DFT results

We ran r²SCAN+U on CsCaUCl6 (space group P-31c) and found that its theoretical E_gap is 2.54 eV. When TlMgPS4 (space group P2_1/m) is calculated with HSE06 hybrid DFT, the theoretical E_gap is 2.75 eV. When BiMnVO5 (space group P-1) is calculated with HSE06 hybrid DFT, the theoretical E_gap is 3.08 eV. In the lab, it shows a band gap of 1.8 eV (powder, diffuse reflectance). We ran HSE06 hybrid DFT on Fr2Cd2O3 (space group C2/m) and found that its theoretical E_gap is 1.99 eV.